- nickel oxide [R3̄m]: BLYP maximum spin magnetic moment on a single atom 1.336 μ_B; vs observed: ordered moment 2 μB (rhombohedral, for Ni, neutron diffraction)
- HfSnO4 [P2/c]: PET-OMat-S (machine-learned potential) average lattice thermal conductivity at 300 K 14.03 W m-1 K-1, isotropic average of the lattice thermal conductivity tensor at 300 K in the absence of isotopic disorder 14.15 W m-1 K-1
- delafossite RhPdO₂, -3% [112̄0] uniaxial strain, lateral dimensions fixed: OFR2 theoretical E_gap 0.0 eV; vs observed: unstrained RhPdO2 (R-3m): band gap 0 eV (metallic, no gap)
- BaSrIr₂Ge₆ [Amm2]: PET-OMAD-S (machine-learned potential) mean atomic volume 20 Å3/atom
- hexagonal MnCoGe [P6₃/mmc]: vdW-DF-cx density of states within about 0.2 eV of the Fermi energy 0.768 states/eV per atom, spin polarization near EF -7.45 %, maximum spin magnetic moment on a single atom 2.441 μ_B; vs observed: ordered moment 2.4 μB (hexagonal Ni2In-type, for Mn, NMR)
- CaCu2O3 [Cmmm]: DFT (r2SCAN) density of states within about 0.2 eV of the Fermi energy 0.326 states/eV per atom
- TiNb2Fe2Pd [I4mm]: DFT (r2SCAN) ΔEf -0.1 eV atom⁻¹
- CaLi₂ [Fd3̄m]: hybrid DFT (HSE06) theoretical E_gap 0.0 eV
- Sc₂Si [Cmcm]: DFT (r2SCAN) density of states within about 0.2 eV of the Fermi energy 0.502 states/eV per atom, direction-averaged ωp 1.681 eV, direction-averaged resistivity scaling figure of merit (ρ0λ) 51.15 10⁻¹⁶ Ω m²
- ZrTi₄VN₆ [P3m1]: optB88-vdW density of states within about 0.4 eV of the Fermi energy 0.506 states/eV per atom
- ordered MgSb₁.₅As₀.₅ [C2]: DFT (r2SCAN) ΔEf -0.3 eV atom⁻¹
- SnPb5Si2 [Amm2]: DFT (r2SCAN) (remark: without LO-TO splitting) top zone-centre optical mode 286 cm⁻¹
- Ga₃BP₄ [Pmm2]: hybrid DFT (HSE06) unit-cell parameter a 3.670 angstrom, cell parameter along the b axis 7.397 angstrom, lattice parameter c 5.274 angstrom, volumetric mass density 3.988 g/cm³, mean nearest-neighbor separation 2.175 angstrom
- ScRhTe [F-43m], +2.25% biaxial strain in the (001) plane, other dimensions held: DFT (r2SCAN) theoretical lowest direct bandgap 0.494 eV
- Ca₄PBiBrCl [P2/m]: DFT (PBEsol) (remark: doubtful) average electronic part of the relative permittivity 7.029, isotropically averaged refractive index n(λ → ∞) 2.651
- Fr₆Te₂SeS [P3]: DFT (r2SCAN) average electronic part of the relative permittivity 3.923, isotropically averaged refractive index n(λ → ∞) 1.981
- Si2Se2SO [C2]: r²SCAN+D3(BJ) (remark: doubtful: it includes the strain energy of another functional's geometry) excess enthalpy over a mechanical mixture of C2 Si₂S₃O and C2 Si₂Se₃O -0.805 meV atom⁻¹
- Fr2KInH2F4 [I4/mmm]: DFT (r2SCAN) ΔEf -2.1 eV atom⁻¹
- HfV3C4 [Pmm2]: PET-OMat-S (machine-learned potential) minimum optical phonon frequency ω_min at the Γ point (imaginary modes negative) 108.6 cm⁻¹
- V2MoTe6 [C2/m], -1.5% uniaxial strain along [010]: DFT (LDA) strain-induced change in total energy 2.126 meV atom⁻¹, axial stress under uniaxial loading (tensile positive) -1.750 GPa
- Sc₃Ag₂Al [P3̄m1]: DFT (PBEsol) minimum optical phonon frequency ω_min at the Γ point (imaginary modes negative) 59.12 cm⁻¹, basal-plane resistivity due to electron-phonon scattering at 300 K 42.99 micro-ohm cm, ρph(300 K) along c 75.54 micro-ohm cm, dimensionless electron–phonon coupling λel-ph 0.407, electronic mean free path at T = 300 K 3.474 nm
- In3GaSe3S [Cm]: HSE06+D3(BJ) (remark: without LO-TO splitting) top zone-centre optical mode 298 cm⁻¹
- Rb₂HgGeSe₄ [I4̄2m]: hybrid DFT (HSE06) mean atomic volume 31 Å3/atom
- CaGeCl₄ [C2/m]: hybrid DFT (HSE06) theoretical lowest direct bandgap 4.120 eV
- InGaB₂N₄ [I4̄2m]: DFT (PBEsol) ΔEf -0.3 eV atom⁻¹
- Cd2PbSe2S2 [Fmm2]: PET-OMAD-S (machine-learned potential) mean atomic volume 27 Å3/atom
- barium antimonate [C2/m]: DFT (PBEsol) compression modulus 81 GPa
- Ni2GaAl [P4/mmm]: WC ΔEf -0.5 eV atom⁻¹
- OsGaTl [I4mm]: hybrid DFT (HSE06) theoretical E_gap 0.0 eV
- ordered WSi₀.₅Ge₀.₅ [P2/m]: PET-OMAD-S (machine-learned potential) minimum optical phonon frequency ω_min at the Γ point (imaginary modes negative) -123.4 cm⁻¹
- HfTiS2Se2 [C2/m]: TM (remark: doubtful: the gap is so narrow that the bands may be crossed or inverted) theoretical E_gap 0.1 eV
- α-silver gallium oxide [R3̄m], +3% [11̄00] uniaxial strain, lateral dimensions fixed: BLYP+D3(BJ) strain-induced change in total energy 7.148 meV atom⁻¹, axial stress under uniaxial loading (tensile positive) 5.985 GPa